Simulation summary

## TlRh₂Sc in Fm3̄m
r2SCAN results
D_calc: 11.27 g/cc
energy relative to competing phases: -42 meV per atom
E_coh: 4.89 eV atom⁻¹
density of states at the Fermi level: 0.18 per eV per atom

## BaPt2 in Fd-3m
r²SCAN, from the optical spectrum results
free-carrier plasma frequency ω_p: 3.37 eV

## Th2SbN2 in I4/mmm
r²SCAN+rVV10 results
energy relative to competing phases: -28 meV per atom

## beta-BiKP₂Se₆
r²SCAN+rVV10 results
remark: without LO-TO splitting
highest optical phonon frequency at Γ: 513 1/cm

## SrBiO2Cl in Cmcm
HSE06 results
theoretical E_g (direct): 4.59 eV
experimental value: band gap = 3.5 eV (powder)

## CsHfO₅H₅ in P1̄
r2SCAN results
ΔE_f: -1.83 eV atom⁻¹

## K2OSeCl4 in P4mm
r2SCAN results
remark: without LO-TO splitting
highest optical phonon frequency at Γ: 939 1/cm

## AcYBr₆ in P6̄
DD-r²SCANH with spin-orbit coupling results
theoretical energy gap: 5.42 eV